Simulation summary

At the HSE06 level, uzonite (tetraarsenic pentasulfide) shows a computed band gap of 2.50 eV.
Measurements on Mg2PN3 (Cmc21) find a band gap of 5.0 eV (powder, diffuse reflectance). At the HSE06 level, wurtzite-derived Mg₂PN₃ shows a computed band gap of 5.07 eV.
According to r2SCAN, Ca₅Y₃S₈ [R3̄m] has a computed band gap of 0.00 eV.
At the HSE06 level, Cs₂NaSb [Fm3̄m] (remark: without spin-orbit coupling) shows a computed band gap of 0.05 eV.
According to r²SCAN+U, MgZnFe₄O₈ [R3m] has a computed band gap of 1.71 eV.
According to GW (G₀W₀@HSE06), CsBa2Ga2F11 [I4/mmm] has a computed band gap of 11.41 eV.
According to HSE06, CsPt2S3 [R-3m] has a computed band gap of 2.20 eV.
At the r2SCAN level, CoAl₆ [Cmcm] shows a computed band gap of 0.00 eV.
In the lab, CuInSnS4 (alloy, Fd-3m) shows a band gap of 1.58 eV (80 K, photoluminescence). According to HSE06, CuInSnS₄ thiospinel [Imma] has a computed band gap of 1.33 eV.
At the PBEsol level, VNiAs [Pnma] shows a computed band gap of 0.00 eV.
According to HSE06, Li₈Sb₂Te [Immm] has a computed band gap of 1.43 eV.
According to G0W0 with spin-orbit coupling, MgInAlTe₄ [I4̄] has a computed band gap of 2.35 eV.